First-principles data

| Compound | Symmetry | Case | Theory | Remark | Result | expt. |
|---|---|---|---|---|---|---|
| trigonal Hf2Ta2CN3 | P3m1, trigonal | - | HISS | - | mean density of states in a window of roughly ±0.2 eV centred on E_F 0.300 states/eV per atom | - |
| LaAg2Al2 | I4/mmm | - | r2SCAN+SOC | - | mean density of states in a window of roughly ±0.2 eV centred on E_F 0.558 states/eV per atom | - |
| rhombohedral Zn2AgB | R3m, rhombohedral | - | HSE | doubtful: the k-mesh, or the interpolation on it, may be too coarse | mean density of states in a window of roughly ±0.2 eV centred on E_F 0.277 states/eV per atom; ⟨v_F⟩ 8.221 10⁵ m/s | - |
| tetragonal Mn2P | P4/nmm, tetragonal | - | HSE | not the ground state | mean density of states in a window of roughly ±0.2 eV centred on E_F 0.221 states/eV per atom; degree of spin polarisation around E_F -18.72 %; highest spin magnetic moment among all atomic sites 4.402 μB | Mn2P (P-62m): ordered moment = 0.84 μB (powder, for Mn, neutron diffraction) |
| orthorhombic Mo7Al | Cmmm, orthorhombic | - | HSE | - | mean density of states in a window of roughly ±0.2 eV centred on E_F 0.582 states/eV per atom | - |
| orthorhombic VWS4 | Amm2, orthorhombic | - | BEEF-vdW | - | mean density of states in a window of roughly ±0.2 eV centred on E_F 0.225 states/eV per atom; degree of spin polarisation around E_F -64.23 %; highest spin magnetic moment among all atomic sites 0.907 μB | - |
| Hf2Ti2CN3 | Pmmm | - | OFR2 | - | mean density of states in a window of roughly ±0.2 eV centred on E_F 0.345 states/eV per atom | - |
| rhombohedral CSi3 | R3m, rhombohedral | - | MS-PBEl | - | mean density of states in a window of roughly ±0.2 eV centred on E_F 0.151 states/eV per atom; ⟨v_F⟩ 6.106 10⁵ m/s | - |
| trigonal Pt3Ag2Cu | P-3m1, trigonal | +2% uniaxial strain along [11-20] | GGA-PBEsol | - | mean density of states in a window of roughly ±0.2 eV centred on E_F 0.428 states/eV per atom; strain energy E_s 4.314 meV per atom; longitudinal stress in uniaxial tension (+) or compression (−) 4.378 GPa | - |
| hexagonal YPd2Al | P63/mmc, hexagonal | at 9 GPa | OFR2 | - | mean density of states in a window of roughly ±0.2 eV centred on E_F 0.540 states/eV per atom | - |
| Ti2TaZrN4 | I4/mmm | on the lattice of Ti2TaNbN4 | HISS+SOC | - | mean density of states in a window of roughly ±0.2 eV centred on E_F 0.323 states/eV per atom | - |
| MoCu | Pmma | on the lattice of MoPt | GGA-PBEsol | - | mean density of states in a window of roughly ±0.2 eV centred on E_F 0.796 states/eV per atom; ⟨v_F⟩ 3.708 10⁵ m/s; isotropically averaged Drude plasma energy 5.234 eV; bulk resistivity × MFP, directional mean 8.766 10⁻¹⁶ Ω m² | - |